Calculated properties

Within r2SCAN meta-GGA, YCuO3 (No. 167) ((0001) in-plane biaxial strain of +0.8%) is found to have a mean density of states in a window of roughly ±0.2 eV centred on E_F of 0.233 states/eV per atom, a ΔE vs. the undeformed cell of 1.511 meV atom⁻¹ and an average in-plane stress (tensile positive) of 2.799 GPa. TaTe2 (No. 166) was studied in HSE06+D3(BJ), where its computed bandgap equals 0.00 eV. Experiment gives TaTe2 (C2/m) a band gap of 0 eV (metallic, no gap).